First-principles data

ordered SnSe0.25S0.75 (Pm, No. 6) was studied in DFT-HSE06, where its calculated electronic band gap equals 1.02 eV. Experiment gives SnSe0.25S0.75 (alloy, orthorhombic, Pnma) a smallest direct gap of 1.2 eV (film, UV-Vis transmission).
Pd2AuZn6 intermetallic (P-62m, No. 189) was studied in DFT-r2SCAN, where its mean Bader charge on palladium atoms equals -0.64 e, its mean Bader charge on gold atoms equals -0.80 e and its mean Bader charge on zinc atoms equals 0.35 e.